| crystal | symmetry | system | functional | remark | result | experimental value |
|---|---|---|---|---|---|---|
| cobalt chromate | C2/c | vanadium-for-Cr substitution, 1-in-6 replacement | r2SCAN meta-GGA | doubtful: the cells may be in different spin or electronic states, so their differences needn't come from the stated change | lattice constant a 5.467 Å; lattice constant b 8.112 Å; lattice constant c 6.081 Å; mean distance from the doped site to its 4 nearest neighbours 1.722 Å; change in volume per atom -3.128 % | - |
| chalcopyrite copper indium telluride | - | - | HSE06 hybrid DFT | - | theoretical widest gap near the Fermi level 0.987 eV; theoretical gap between filled and empty levels 0.987 eV | band gap 0.95 eV (chalcopyrite, 298 K) |
| Zr3TiS4Se4 | Cm | - | r2SCAN+D3(BJ) | - | energy of formation -1.6 eV per atom | - |
| barium trisulfide | Aea2 | - | DD-PBE0 | - | theoretical band gap 2.6 eV | BaS3 (P-421m): band gap 2.6 eV (film, 295 K, optical transmission) |
| Co3Fe2MnNi4 | Pmm2 | - | DFT (PBEsol) | doubtful | Poisson's ratio (Hill average) 0.269; longitudinal speed of sound in a polycrystal 6.425 km/s; transverse speed of sound in a polycrystal 3.614 km/s; elastic Debye temperature 546.6 K | - |
| CuInMg2S4 | I-42m | - | EV93 | - | theoretical band gap 1.6 eV | - |
| Al2Ge2O7 | P2_1/m | neutral O vacancy (site 5 of 5), pure-element reservoirs, 44-atom supercell | MS-B86bl | doubtful: it includes the strain energy of another functional's geometry | defect formation energy 3.7 eV | - |
| Au2In6Sn | P-3m1 | neutral Au vacancy, 36-atom supercell | r2SCAN meta-GGA | - | mean outward shift of the defect site's first shell of neighbours -0.149 Å; largest shift of a host atom 0.238 Å | - |
| Al4Nb2Ni3Ru3 | P1 | neutral Ru-on-Ni antisite defect (site 2 of 3), 36-atom supercell | r2SCAN meta-GGA | - | density of states within about 0.4 eV of the Fermi level 0.497 states/eV per atom | - |
| Bi2FeO6 | P4_2/mnm | Sb-for-Bi substitution, 1-in-8 replacement | r2SCAN meta-GGA | - | density of states within about 0.4 eV of the Fermi level 0.292 states/eV per atom; spin polarisation near the Fermi level 23.26 %; net spin moment of the cell 12.52 μB; largest spin moment on one atom 3.269 μB | - |
| Au6Ag5Cu | Immm | (001) surface, 12.1 Å film | r2SCAN meta-GGA | - | theoretical band gap 0.0 eV | - |
| Cs2H6MnNa(11-20) surface | P-3m1 | 6.2 Å slab | r2SCAN meta-GGA | - | electron affinity 1.0 eV | - |
| Ga6La | P4/nbm | Ge-for-Ga substitution (5-fold site), 1-in-24 replacement | DFT-LDA | - | density of states within about 0.4 eV of the Fermi level 0.227 states/eV per atom | - |
| BHf3Ni2Rh3 | P-62m | neutral Ni vacancy, 27-atom supercell | DFT (PBEsol) | - | density of states within about 0.4 eV of the Fermi level 0.498 states/eV per atom | - |
| RhNi4 | I4/m | - | DFT-LDA | - | density of states within about 0.2 eV of the Fermi level 1.506 states/eV per atom; spin polarisation near the Fermi level -42.64 %; largest spin moment on one atom 0.676 μB | - |
| ordered PbS0.25Se0.75 | P2_1/m | - | r2SCAN meta-GGA | - | theoretical widest gap near the Fermi level 0.657 eV; theoretical gap between filled and empty levels 0.657 eV | - |